Simulation summary

DFT-r2SCAN run on monoclinic O6Sc3Zr [P2_1/m], at 300 K (remark: metallic, and in good metals electrons carry most of the heat; the lattice part leaves out scattering by electrons, so may be too high) finished: phonon thermal conductivity = 9.2 W m-1 K-1, phonon thermal conductivity of the isotopically pure crystal = 9.2 W m-1 K-1, lattice thermal conductivity at a grain size of 100 nm = 6.7 W m-1 K-1, lattice thermal diffusivity (D_lat) = 3.2 mm²/s, C_V = 2.88 MJ/(m³ K), anharmonic phonon line width in % of frequency (heat-capacity-weighted average) = 1.2
DFT-r2SCAN run on SrMg2CrN4 [Pmn21], at 600 K finished: lattice thermal conductivity (κ_l) along [100] = 4.5 W m-1 K-1, lattice thermal conductivity along the b axis = 2.5 W m-1 K-1, phonon thermal conductivity parallel to c = 3.5 W m-1 K-1
DFT-r2SCAN run on tetragonal Ag2CaO12P4 [P4/nbm], at 300 K finished: lattice thermal conductivity (κ_l) along [100] = 1.7 W m-1 K-1, lattice thermal conductivity along the b axis = 1.7 W m-1 K-1, phonon thermal conductivity parallel to c = 1.7 W m-1 K-1
DFT-r2SCAN run on tetragonal B2S2Se [I4_1md], at 300 K finished: phonon thermal conductivity = 16 W m-1 K-1, phonon thermal conductivity of the isotopically pure crystal = 18 W m-1 K-1, lattice thermal conductivity at a grain size of 100 nm = 7.4 W m-1 K-1, lattice thermal diffusivity (D_lat) = 8.7 mm²/s, C_V = 1.88 MJ/(m³ K), anharmonic phonon line width in % of frequency (heat-capacity-weighted average) = 0.56
r2SCAN+rVV10 run on monoclinic AlBiS3 [P2_1/c], at 300 K finished: lattice thermal conductivity (κ_l) along [100] = 1.8 W m-1 K-1, lattice thermal conductivity along the b axis = 2.4 W m-1 K-1, phonon thermal conductivity parallel to c = 1.2 W m-1 K-1
DFT-r2SCAN run on rhombohedral AsAu3S3 [R3c], at 600 K finished: phonon thermal conductivity = 0.42 W m-1 K-1, phonon thermal conductivity of the isotopically pure crystal = 0.42 W m-1 K-1, lattice thermal conductivity at a grain size of 100 nm = 0.39 W m-1 K-1, lattice thermal diffusivity (D_lat) = 0.23 mm²/s, C_V = 1.82 MJ/(m³ K), anharmonic phonon line width in % of frequency (heat-capacity-weighted average) = 4.2
r2SCAN+U run on rhombohedral O6Sc2TiV [R3], at 600 K finished: phonon thermal conductivity = 5.7 W m-1 K-1, phonon thermal conductivity of the isotopically pure crystal = 5.7 W m-1 K-1, lattice thermal conductivity at a grain size of 100 nm = 4.3 W m-1 K-1, lattice thermal diffusivity (D_lat) = 1.6 mm²/s, C_V = 3.48 MJ/(m³ K), anharmonic phonon line width in % of frequency (heat-capacity-weighted average) = 3.5
DFT-r2SCAN run on monoclinic AsPSnZn [Cc], at 600 K finished: lattice thermal conductivity (κ_l) along [100] = 9.8 W m-1 K-1, lattice thermal conductivity along the b axis = 9.1 W m-1 K-1, phonon thermal conductivity parallel to c = 10 W m-1 K-1
r2SCAN+U run on betaI-CoLi2O4Si, at 300 K finished: lattice thermal conductivity (κ_l) along [100] = 10 W m-1 K-1, lattice thermal conductivity along the b axis = 11 W m-1 K-1, phonon thermal conductivity parallel to c = 14 W m-1 K-1
DFT-r2SCAN run on NiRuSe4 [P21/c], at 600 K finished: phonon thermal conductivity = 5.0 W m-1 K-1, phonon thermal conductivity of the isotopically pure crystal = 5.2 W m-1 K-1, lattice thermal conductivity at a grain size of 100 nm = 4.1 W m-1 K-1, lattice thermal diffusivity (D_lat) = 2.2 mm²/s, C_V = 2.26 MJ/(m³ K), anharmonic phonon line width in % of frequency (heat-capacity-weighted average) = 0.95
DFT-r2SCAN run on tetragonal Hf2N2O [I4/mmm], at 300 K finished: phonon thermal conductivity = 27 W m-1 K-1, phonon thermal conductivity of the isotopically pure crystal = 27 W m-1 K-1, lattice thermal conductivity at a grain size of 100 nm = 13 W m-1 K-1, lattice thermal diffusivity (D_lat) = 15 mm²/s, C_V = 1.80 MJ/(m³ K), anharmonic phonon line width in % of frequency (heat-capacity-weighted average) = 1.2
DFT-r2SCAN run on tetragonal MnNaP [P4/nmm], at 300 K finished: lattice thermal conductivity (κ_l) along [100] = 7.5 W m-1 K-1, lattice thermal conductivity along the b axis = 7.5 W m-1 K-1, phonon thermal conductivity parallel to c = 3.0 W m-1 K-1
DFT-r2SCAN run on cubic As3Ga4P [P-43m], at 600 K finished: phonon thermal conductivity = 17 W m-1 K-1, phonon thermal conductivity of the isotopically pure crystal = 17 W m-1 K-1, lattice thermal conductivity at a grain size of 100 nm = 7.7 W m-1 K-1, lattice thermal diffusivity (D_lat) = 9.3 mm²/s, C_V = 1.83 MJ/(m³ K), anharmonic phonon line width in % of frequency (heat-capacity-weighted average) = 1.4
DFT-r2SCAN run on rhombohedral BiInMg2O6 [R3], at 600 K finished: phonon thermal conductivity = 4.8 W m-1 K-1, phonon thermal conductivity of the isotopically pure crystal = 4.8 W m-1 K-1, lattice thermal conductivity at a grain size of 100 nm = 3.3 W m-1 K-1, lattice thermal diffusivity (D_lat) = 1.5 mm²/s, C_V = 3.28 MJ/(m³ K), anharmonic phonon line width in % of frequency (heat-capacity-weighted average) = 3.0
DFT-r2SCAN run on tetragonal AgCu2Se4V [P-42m], at 300 K finished: phonon thermal conductivity = 3.6 W m-1 K-1, phonon thermal conductivity of the isotopically pure crystal = 3.6 W m-1 K-1, lattice thermal conductivity at a grain size of 100 nm = 1.8 W m-1 K-1, lattice thermal diffusivity (D_lat) = 2.2 mm²/s, C_V = 1.62 MJ/(m³ K), anharmonic phonon line width in % of frequency (heat-capacity-weighted average) = 2.2
DFT-r2SCAN run on MgS [R3m], at 300 K finished: lattice thermal conductivity (κ_l) along [100] = 36 W m-1 K-1, lattice thermal conductivity along the b axis = 36 W m-1 K-1, phonon thermal conductivity parallel to c = 31 W m-1 K-1
r2SCAN+rVV10 run on monoclinic HfS6Zr [Pm], at 600 K finished: phonon thermal conductivity = 5.2 W m-1 K-1, phonon thermal conductivity of the isotopically pure crystal = 5.2 W m-1 K-1, lattice thermal conductivity at a grain size of 100 nm = 3.5 W m-1 K-1, lattice thermal diffusivity (D_lat) = 2.7 mm²/s, C_V = 1.94 MJ/(m³ K), anharmonic phonon line width in % of frequency (heat-capacity-weighted average) = 3.1
r2SCAN+U run on rhombohedral Ba2CoLa2O12Te2 [R-3], at 300 K finished: phonon thermal conductivity = 2.5 W m-1 K-1, phonon thermal conductivity of the isotopically pure crystal = 2.5 W m-1 K-1, lattice thermal conductivity at a grain size of 100 nm = 1.9 W m-1 K-1, lattice thermal diffusivity (D_lat) = 1.0 mm²/s, C_V = 2.39 MJ/(m³ K), anharmonic phonon line width in % of frequency (heat-capacity-weighted average) = 2.7
r2SCAN+rVV10 run on monoclinic BNiSe3 [C2/m], at 300 K finished: phonon thermal conductivity = 33 W m-1 K-1, phonon thermal conductivity of the isotopically pure crystal = 36 W m-1 K-1, lattice thermal conductivity at a grain size of 100 nm = 12 W m-1 K-1, lattice thermal diffusivity (D_lat) = 17 mm²/s, C_V = 1.95 MJ/(m³ K), anharmonic phonon line width in % of frequency (heat-capacity-weighted average) = 0.48
DFT-r2SCAN run on olivine-type Al2MgS4, at 300 K finished: phonon thermal conductivity = 5.4 W m-1 K-1, phonon thermal conductivity of the isotopically pure crystal = 5.5 W m-1 K-1, lattice thermal conductivity at a grain size of 100 nm = 3.8 W m-1 K-1, lattice thermal diffusivity (D_lat) = 2.9 mm²/s, C_V = 1.85 MJ/(m³ K), anharmonic phonon line width in % of frequency (heat-capacity-weighted average) = 1.4
DFT-r2SCAN run on monoclinic K3NpO6 [P2_1/c], at 300 K finished: phonon thermal conductivity = 1.3 W m-1 K-1, phonon thermal conductivity of the isotopically pure crystal = 1.3 W m-1 K-1, lattice thermal conductivity at a grain size of 100 nm = 1.1 W m-1 K-1, lattice thermal diffusivity (D_lat) = 0.64 mm²/s, C_V = 2.04 MJ/(m³ K), anharmonic phonon line width in % of frequency (heat-capacity-weighted average) = 5.8
r2SCAN+rVV10 run on rhombohedral BiS2Tl [R-3m], at 300 K finished: lattice thermal conductivity (κ_l) along [100] = 1.4 W m-1 K-1, lattice thermal conductivity along the b axis = 1.4 W m-1 K-1, phonon thermal conductivity parallel to c = 1.0 W m-1 K-1 [measured: thermal conductivity 0.875 W/(m K) (300 K)]
r2SCAN+rVV10 run on rhombohedral Ga2MgSe4 [R-3m], at 300 K finished: lattice thermal conductivity (κ_l) along [100] = 12 W m-1 K-1, lattice thermal conductivity along the b axis = 12 W m-1 K-1, phonon thermal conductivity parallel to c = 1.9 W m-1 K-1
r2SCAN+U run on triclinic AsFeO4 [P-1], at 600 K finished: phonon thermal conductivity = 4.2 W m-1 K-1, phonon thermal conductivity of the isotopically pure crystal = 4.2 W m-1 K-1, lattice thermal conductivity at a grain size of 100 nm = 3.2 W m-1 K-1, lattice thermal diffusivity (D_lat) = 1.5 mm²/s, C_V = 2.72 MJ/(m³ K), anharmonic phonon line width in % of frequency (heat-capacity-weighted average) = 3.9